r2SCAN run on Al₅Sb₃Te₃ (Pmm2), (001) plane strained biaxially by +1% finished: computed energy gap = 1.13 eV
WC run on Li₂CaAsP (Fmm2), I4mm configuration finished: computed energy gap = 0.00 eV
MS2 run on D019 Fe3Ge (P63/mmc), -3.6% biaxial strain in the (0001) plane, other dimensions held finished: computed energy gap = 0.00 eV
HSE06 run on Mn2AlB2 MAB phase (Cmmm), +2% uniaxial strain along [001] finished: computed energy gap = 0.00 eV; vs lab value: unstrained Mn2AlB2 (Cmmm): band gap = 0 eV (metallic, no gap)
GW (G0W0 from HSE06) run on CsCl-type TlBr (Pm-3m) finished: computed energy gap = 3.49 eV; vs lab value: band gap = 2.7 eV (CsCl type, approximate)
LDA run on HfZrCo₂Au₂Zn₂ (P4̄m2) finished: computed energy gap = 0.00 eV
PBEsol+D3(BJ) run on InAl₃Sb₃As (P3m1), (112̄0) plane strained biaxially by +1% finished: computed energy gap = 0.00 eV
r2SCAN run on Fr3CuAg2Bi2 (P-1), P-1 order with 67% unlike pairs finished: computed energy gap = 1.31 eV
HSE06 run on LuNi₄Ga₂Al (R3̄m), (101̄0) plane strained biaxially by +1% finished: computed energy gap = 0.00 eV
LDA run on InAl3Se4 (P63mc) finished: computed energy gap = 1.03 eV
SG4 run on C₂H₅O₃Re (P2₁/c), at a pressure of 1.5 GPa finished: computed energy gap = 3.67 eV
r2SCAN run on Ce2Pt4ZnAl3 (P-4m2), on the lattice of Ce2Pt4ZnSn3 finished: computed energy gap = 0.00 eV